Calculated properties

Formula	Symmetry	System	Functional	Calculated E_gap [eV]	lab value
galena (lead sulfide)	-	(001) surface plane, 14.7 Å film	HSE06@PBE	1.13	bulk PbS (Fm-3m): band gap 0.4 eV (298 K)
PbSnSe2(100)	P4/nmm, #129	8.7 Å film	DFT-r2SCAN	1.01	-
Ge3Sn	P3m1	(11-20) surface, 4.2 Å film, hydrogen-capped	DFT-PBEsol	2.47	-
Ta2O5 (tantalum pentoxide)	Cmmm, #65	(010) surface plane, 19.5 Å film	DFT-PBE	1.01	bulk Ta2O5 (phase not stated): band gap 3.9 eV
AuGa(100)	Pnma, #62	15.5 Å film	DFT-PBEsol	0.00	bulk AuGa (Pnma): band gap 0 eV (a metal, no gap)
In4AlP3Sb2	R3m	(11-20) surface, 8.6 Å film	DFT-r2SCAN	1.31	-
cubic scandium nitride(001)	-	4.5 Å film	LDA (VWN)	0.35	bulk ScN (Fm-3m): band gap 0.9 eV
AlH3 (aluminum hydride)	R-3c, #167	-	DFT-HSE06	3.66	optical gap 3.72 eV (powder, UV-vis diffuse reflectance absorption edge)
ordered Mg0.75Zn0.25O(11-20)	R-3m, #166	4.5 Å film	HSEsol	2.10	-
In6Ga6P9SbAs2	Pm, #6	-	DFT-r2SCAN	0.79	-
NaSr2O6Cl	Fm-3m, #225	-	PBE+D3(BJ)	0.90	-
Cd	I4/mmm	(001) surface, 13.0 Å film	WC	0.00	bulk Cd (P63/mmc): band gap 0 eV (a metal, no gap)